Formula, Symmetry, System, Method, Remark, Result, lab value
4H-SiC, P63mc, -0.8% biaxial strain in the (11-20) plane, GGA-PBEsol, doubtful: the result may have an error that comes from the set-up or the analysis, average electron effective mass 0.34 mₑ, "unstrained SiC (4H, P63mc): electron mass = 0.36 m_e (300 K)"
wurtzite boron antimonide, -, -, AM05, -, bulk modulus B0 98 GPa, -
CoAgSn2, P-3m1, -, r²SCAN, -, electronic density of states near the Fermi level (within about 0.2 eV) 0.590 states/eV per atom; mean Fermi speed 5.833 10⁵ m/s, -
Ni3In2Sb2, "Cm, #8", -1.5% biaxial strain parallel to (010), GGA-PBE, -, longest center-to-vertex distance in the Ni coordination polyhedron 2.874 angstrom; strain perpendicular to the (010) plane 1.558 %, -
CoCu, "R-3m, #166", -, GGA-PBEsol, -, E_f 0.14 eV per atom, -
MgTiCo6C2, P4/mmm, +1% uniaxial strain along [100], vdW-DF2, "doubtful: the average over energy may be far from the value at the Fermi level itself, and can even change the other way", electronic density of states near the Fermi level (within about 0.2 eV) 0.433 states/eV per atom, -
Y3In5N8, "Cmm2, #35", +1.2% biaxial strain parallel to (001), DFT-LDA, -, volume per atom 13.1 A^3/atom, -
L12 Pt3Fe, Pm-3m, -, GGA-PBE, not the ground state, crystallographic density Dx 17.83 g cm⁻³; mean nearest-neighbour distance 2.764 angstrom; cell parameter a 3.909 angstrom; mean bond length between the Pt site and its 12 nearest neighbours 2.764 angstrom, "density = 18.41 g/cm³ (isoferroplatinum, calculated from X-ray cell), a = 3.864 Å (diffraction)"
VTiO3, "Pm-3m, #221", at 4 GPa, PBEsol+SOC, -, electronic density of states near the Fermi level (within about 0.2 eV) 0.756 states/eV per atom; maximum local spin moment 2.620 Bohr magnetons, -
ordered AuCl0.6Br0.4, "Immm, #71", -, GGA-PBEsol, doubtful, mean nearest-neighbour distance 2.659 angstrom; cell parameter a 4.111 angstrom; cell parameter along the b axis 6.032 angstrom, -
VCoSi, Pnma, -, GGA-PBEsol, -, cell parameter a 5.906 angstrom; cell parameter along the b axis 3.533 angstrom; c-axis length 6.770 angstrom; crystallographic density Dx 6.487 g cm⁻³; mean nearest-neighbour distance 2.317 angstrom, "a = 5.954, b = 3.596, c = 6.856 Å (293 K, diffraction, on the paper's own axes)"
ordered Zr0.5Ti0.5O2, "I-4m2, #119", -3% biaxial strain parallel to (001), DFT-LDA, -, "strain-induced change in total energy 19.88 meV per atom; average in-plane normal stress (+ tensile, − compressive) -8.256 GPa", -
LiBiV4O12, "P-1, #2", at 2.5 GPa, PBE0, -, calculated minimum direct energy gap 3.266 eV, -
Zn4InGaO7, "P63/mmc, #194", -, SevenNet-0 (machine-learned potential), -, volume per atom 12.3 A^3/atom, -
GeSi2O6, C222, at 3 GPa, GGA-PBE, -, volume per atom 14.5 A^3/atom, -
ordered MgS0.5Se0.5, "R-3m, #166", -, GGA-PBE, -, cell parameter a 3.793 angstrom; c-axis length 18.59 angstrom; crystallographic density Dx 3.432 g cm⁻³; mean nearest-neighbour distance 2.665 angstrom, -
Cd2SeTe, Cm, +2% biaxial strain in the (001) plane, GGA-PBEsol, -, longest center-to-vertex distance in the Te coordination polyhedron 2.853 angstrom; strain perpendicular to the (001) plane -1.681 %, -
ordered Cd0.5Zn0.5Cl2, -, "freestanding sheet, biaxial strain ε∥ = +2%", optB88-vdW, "doubtful: the pseudopotential, basis or grid may have caused an error", lowest q = 0 optical phonon frequency ν_opt (minus sign if imaginary) -156.8 cm⁻¹, -
ordered Hf0.5Zr0.5SnS4, "P3m1, #156", +1.6% biaxial strain parallel to (0001), PBE+D3(BJ), -, average electron effective mass 0.65 mₑ, -
PbZr3O4H6, "Fm-3m, #225", at 12 GPa, DFT-LDA, -, volume per atom 9.7 A^3/atom, -
Zr2Fe, I4/mcm, +1.5% uniaxial strain along [100], PET-OMat-S (machine-learned potential), without LO-TO splitting, highest phonon wavenumber at q = 0 (without LO–TO splitting) 216 cm⁻¹, -
NdFe2Ni6Ge3, "C2/c, #15", -, GGA-PBE, -, cell parameter a 6.468 angstrom; cell parameter along the b axis 14.21 angstrom; c-axis length 7.611 angstrom; conventional unit cell angle β 112.7 degrees, -
YPdTlO4, I4mm, on the lattice of YPdInO4, RPBE, doubtful, electronic density of states near the Fermi level (within about 0.2 eV) 0.082 states/eV per atom, -
Pt3PdGeSi3, "Pm, #6", -, SevenNet-0 (machine-learned potential), -, volume per atom 15.7 A^3/atom, -